rhombohedral ordered Hg0.5Zn0.5Te [R-3m] was studied in vdW-DF-cx, where its density of electronic states g(E) within roughly 0.2 eV on either side of the Fermi level equals 0.544 states/eV per atom and its mean carrier speed at the Fermi energy equals 6.036 10⁵ m/s.

Within r2SCAN+rVV10, PbSnBr4 [P4/nmm] is found to have a V/N of 30 A^3/atom.

Within DFT-PBE, hexagonal cadmium(II) telluride (+1% biaxial strain in the (0001) plane) is found to have an orientationally averaged effective hole mass (harmonic average) of 0.144 m_0, an energy relative to the unstrained structure of 1.152 meV atom⁻¹ and a mean in-plane stress (negative in compression) of 0.648 GPa. As measured, unstrained CdTe (F-43m) has a hole mass of 0.72 m_e.

Within DFT-PBE, a 2D sheet of InSbSeTe2 is found to have a calculated band gap Eg of 0.5 eV.

Within DFT-PBE, Fe3SnSi [R3m] (+2% biaxial strain in the (0001) plane) is found to have a unit-cell parameter a of 5.228 Å, a cell length c of 18.77 Å, a density of 7.047 g/cm^3, a ⟨dNN⟩ of 2.489 Å, a d_min(Si–first shell) of 2.458 Å and a maximum first-shell bond length around silicon of 2.620 Å.

hexagonal Ca2H3O6P [P-62m] (+1.2% uniaxial strain along [0001]) was studied in DFT (LDA), where its effective mass of electrons equals 0.47 m_0.

Within DFT-PBEsol, monoclinic ordered Si0.5Ge2.5N4 [Cc] (remark: doubtful) is found to have an orientationally averaged effective hole mass (harmonic average) of 1.483 m_0.

Within vdW-DF, cubic Rb2SiF6 (rubidium fluosilicate) [Fm-3m] (-1% uniaxial strain along [111]) is found to have a calculated minimum direct band gap of 7.173 eV.

monoclinic zirconium oxide [P2_1/c] was studied in SevenNet-0+D3(BJ) (machine-learned potential), where its E − E_fluorite equals -49.34 meV atom⁻¹.

Within DFT-PBEsol, cubic K (potassium metal) [Im-3m] is found to have a V/N of 71 A^3/atom. In the lab, it shows a volume of 72.23 Å³/atom (78 K, diffraction).

Within HSEsol+SOC, rhombohedral AsBPSc [R3m] is found to have a calculated minimum direct band gap of 1.339 eV.

cubic ordered Ba0.5Ca0.5Hf0.5Zr0.5O3 [F-43m] (on the lattice of SrCaHfZrO6) was studied in HSE06@PBE, where its calculated band gap Eg equals 5.3 eV.

Within DFT (LDA), monoclinic ordered Sn0.25Ge0.25Si0.5O2 [C2] (+2.4% biaxial strain in the (100) plane) (remark: doubtful: it relaxed to a cell whose proportions differ from the given one's by over 8%) is found to have an effective mass of electrons of 0.53 m_0.

Within DFT-PBE, tetragonal Co2CuS4Sc [P4/mmm] is found to have a V/N of 16 A^3/atom.

Pb3SnTe4 [P4/mmm] was studied in GFN1-xTB (tight binding), where its bulk modulus equals 100 GPa.

Within DFT-PBE, monoclinic ordered W0.5Mo0.5Si2 [C2/m] (remark: doubtful: it includes the strain energy of another functional's geometry) is found to have an E_form of -0.4 eV per atom.

hexagonal C2SiZr [P6_3mc] was studied in GW (G0W0 from PBE), where its calculated minimum direct band gap equals 1.171 eV.

monoclinic ordered Cd2P3I0.5Cl0.5 [C2] (-1.6% biaxial strain in the (010) plane) was studied in DFT (r2SCAN), where its orientationally averaged effective hole mass (harmonic average) equals 0.494 m_0, its energy relative to the unstrained structure equals 3.423 meV atom⁻¹ and its mean in-plane stress (negative in compression) equals -1.330 GPa.

cubic SiO2 (silicon dioxide) [Fd-3m] was studied in DFT (LDA), where its calculated minimum direct band gap equals 5.936 eV. Experimentally, SiO2 (P42/mnm) has an optical gap of 8.75 eV (single crystal, 290 K, optical absorption threshold).

Within DFT-PBEsol, orthorhombic AlN3ScY [Imm2] (+1.2% uniaxial strain along [001]) is found to have a calculated band gap Eg of 0.4 eV.

wurtzite zinc(II) oxide [P6_3mc] (at 5 GPa) was studied in DFT (LDA), where its V/N equals 11 A^3/atom. In experiments on ZnO (P63mc) at ambient pressure, the volume is 11.90 Å³/atom (293 K, diffraction).

InAl3As4 [P-43m] (+2.25% uniaxial strain along [001], other dimensions held) was studied in RPBE, where its orientationally averaged effective hole mass (harmonic average) equals 0.176 m_0.

Within PW91, monoclinic Al4As5Ga2P [Cm] is found to have an orientationally averaged effective hole mass (harmonic average) of 0.232 m_0.

Within DFT (r2SCAN), Hf3TiO8 [P2/m] is found to have an E_form of -3.7 eV per atom.

rhombohedral Hg2NBr (bromide of Millon's base) [R3m] (at 8 GPa) was studied in PBE+D3(BJ), where its volume change equals -12.25 %.

orthorhombic ordered Ta0.25Nb0.75P [Pmm2] (+2.4% biaxial strain in the (010) plane) was studied in DFT-PBEsol, where its energy relative to the unstrained structure equals 17.28 meV atom⁻¹ and its mean in-plane stress (negative in compression) equals 7.406 GPa.

trigonal MnSe2Zn [P3m1] (-1.6% biaxial strain in the (11-20) plane) was studied in AM05, where its total magnetic moment per atom equals 1.2 μB per atom.

Within DFT (LDA), tetragonal ordered MgSn0.5Si0.5N2 [I-4] is found to have an E_form of -1.0 eV per atom.

RuIrO4 [P-421m] (+1.5% biaxial strain in the (110) plane) was studied in DFT-PBEsol, where its V/N equals 11 A^3/atom.

rhombohedral ordered ScIn0.5Ga0.5O3 [R3] (+4.5% shear strain between [0001] and [11-20]) was studied in DFT (LDA), where its effective mass of electrons equals 0.48 m_0.

Within DFT (LDA), rhombohedral germanium monotelluride (at 1.5 GPa) is found to have a V/N of 26 A^3/atom. In the lab, GeTe (Fm-3m) at ambient pressure shows a volume of 27.16 Å³/atom (diffraction).

Within DFT (r2SCAN), cubic perovskite CaO3V (at 12 GPa) is found to have a density of electronic states g(E) within roughly 0.2 eV on either side of the Fermi level of 0.304 states/eV per atom and a spin polarization P close to the Fermi level of 40.08 %.